Computed values

Calculations on ordered Sc0.5Al0.5N (space group I41/amd, No. 141) (pressurized to 12 GPa) with TM yield a calculated smallest valence-to-conduction band gap at the same k-point of 1.024 eV.
With r²SCAN, we obtain for CdPb5Se3Te3 (space group P3m1, No. 156) a calculated smallest valence-to-conduction band gap at the same k-point of 1.085 eV.
With r2SCAN0, we obtain for NaPt2Se3 (space group R-3m, No. 166) a calculated smallest valence-to-conduction band gap at the same k-point of 2.215 eV.
Calculations on CoIr3Sb4Se4 (space group R3, No. 146) (constrained to the CoIr3Sb4Te4 lattice) with DD-r2SCANH yield a calculated smallest valence-to-conduction band gap at the same k-point of 1.558 eV.
Calculations on Hf2ZrTiO8 (space group Cmm2) (+2.4% biaxial strain in the (001) plane) with r2SCAN+rVV10 yield a calculated smallest valence-to-conduction band gap at the same k-point of 2.988 eV.
Calculations on Pb2SSe (space group R-3m) with HISS+SOC yield a calculated smallest valence-to-conduction band gap at the same k-point of 0.240 eV. In the lab, PbS0.5Se0.5 (alloy, Fm-3m) shows a band gap of 0.33 eV (300 K).
With HISS, we obtain for Lu2C3N6 (space group R32, No. 155) (+2.25% biaxial strain parallel to (10-10), zero out-of-plane strain) a calculated smallest valence-to-conduction band gap at the same k-point of 5.495 eV.
With HSE, we obtain for YSc2Ga2N5 (space group I4/mmm, No. 139) a calculated smallest valence-to-conduction band gap at the same k-point of 1.283 eV and a harmonic mean of the directional hole effective masses of 0.351 mₑ.
Calculations on RbPtO6Cl (space group P312) (-1% uniaxial strain along [0001]) with r2SCAN0+SOC yield a calculated smallest valence-to-conduction band gap at the same k-point of 4.377 eV.
With HSE, we obtain for Al5B2P2As5 (space group R3m) a calculated smallest valence-to-conduction band gap at the same k-point of 1.035 eV and a harmonic mean of the directional hole effective masses of 0.325 mₑ.
With HISS, we obtain for MoO3-II (under biaxial strain of +4.5% in the (001) plane) a calculated smallest valence-to-conduction band gap at the same k-point of 5.294 eV. In the lab, MoO3 (orthorhombic alpha-MoO3, Pnma) shows a smallest direct gap of 3.2 eV (nanostructure, diffuse reflectance spectroscopy).
With r²SCAN, we obtain for h-MgO (pressurized to 2 GPa) a calculated smallest valence-to-conduction band gap at the same k-point of 4.184 eV. When MgO (Fm-3m) at ambient pressure is measured, the band gap is 7.7 eV (approximate).
Calculations on ordered GaTe0.75Se0.25 (space group Pm, No. 6) (+4.5% shear, axes [100] and [010]) with RS-DDH yield a calculated smallest valence-to-conduction band gap at the same k-point of 1.210 eV.
Calculations on SeOF2 (space group Pca21, No. 29) with evGW@r2SCAN yield a calculated smallest valence-to-conduction band gap at the same k-point of 7.956 eV.
With HISS, we obtain for AgAuCuVTe4 (space group P222) a calculated smallest valence-to-conduction band gap at the same k-point of 1.249 eV.
Calculations on Sr2AgCuO4 (space group C2/m) with HSE yield a calculated smallest valence-to-conduction band gap at the same k-point of 1.685 eV.
Calculations on LaIn2O4I (space group P4/mmm) with HSE yield a calculated smallest valence-to-conduction band gap at the same k-point of 1.167 eV and a harmonic mean of the directional hole effective masses of 0.716 mₑ.
With r²SCAN, we obtain for Zr2Te3SeCl4 (space group Cm, No. 8) (+1.5% shear, axes [100] and [010]) a calculated smallest valence-to-conduction band gap at the same k-point of 1.033 eV.
Calculations on CsPb2F5 (space group I4/mmm, No. 139) with optB86b-vdW yield a calculated smallest valence-to-conduction band gap at the same k-point of 3.714 eV.
Calculations on FrRbK2OBr2 (space group I4mm, No. 107) (constrained to the FrRbK2OI2 lattice) with DSH yield a calculated smallest valence-to-conduction band gap at the same k-point of 4.291 eV.
With optB86b-vdW, we obtain for ordered FrAuSe0.75S0.25 (space group Imm2, No. 44) (pressurized to 4.5 GPa) a calculated smallest valence-to-conduction band gap at the same k-point of 1.861 eV.
Calculations on CsAcTeSe (space group R3m, No. 160) (-1% strain applied along the [11-20] axis) with HSE yield a calculated smallest valence-to-conduction band gap at the same k-point of 3.017 eV.
Calculations on Ba2BiNbO6 (space group R-3, No. 148) with r2SCAN+D3(BJ)-ATM yield a calculated smallest valence-to-conduction band gap at the same k-point of 2.434 eV. Measurements on Ba2BiNbO6 (double perovskite, R-3) find a smallest direct gap of 3.24 eV (film, UV-vis transmission and reflection).
Calculations on ZnGa2SiAs4 (space group I-42m, No. 121) (under biaxial strain of +1% in the (100) plane) with HISS yield a calculated smallest valence-to-conduction band gap at the same k-point of 2.062 eV, an energy relative to the unstrained structure of 1.882 meV per atom and a mean biaxial stress (tension positive) of 1.358 GPa.
Calculations on antifluorite Sr2Si with HSE yield a calculated smallest valence-to-conduction band gap at the same k-point of 0.777 eV.
With GGA-PBEsol, we obtain for FeSi-type RuSi (space group P213, No. 198) (+0.5% strain applied along the [110] axis) a calculated smallest valence-to-conduction band gap at the same k-point of 0.343 eV. Measurements on unstrained RuSi (P213) find a band gap of 0.26 eV (electrical transport).
Calculations on PbSiO4 (space group Cmmm, No. 65) with HSE yield a calculated smallest valence-to-conduction band gap at the same k-point of 1.729 eV.
With HSE, we obtain for HgBe4Se2Te3 (space group R3m, No. 160) a calculated smallest valence-to-conduction band gap at the same k-point of 0.963 eV and a harmonic mean of the directional hole effective masses of 0.358 mₑ.
With DFT-LDA, we obtain for InGa4PAs4 (space group R3m) (at 3 GPa) (remark: doubtful: the gap is so narrow that the bands may be crossed or inverted) a calculated smallest valence-to-conduction band gap at the same k-point of 0.109 eV.
Calculations on BaSe3 (space group Cmcm, No. 63) with M06-2X yield a calculated smallest valence-to-conduction band gap at the same k-point of 3.081 eV. In experiments on BaSe3 (P-421m), the smallest direct gap is 1.7 eV (powder, optical absorption edge).
Calculations on ordered In0.75Al0.25Sb0.25P0.75 (space group Pmm2, No. 25) with HSE12+SOC yield a calculated smallest valence-to-conduction band gap at the same k-point of 1.394 eV.
With HSE, we obtain for ordered Cs0.5Rb0.5NaTiO3 (space group Amm2, No. 38) a calculated smallest valence-to-conduction band gap at the same k-point of 5.242 eV.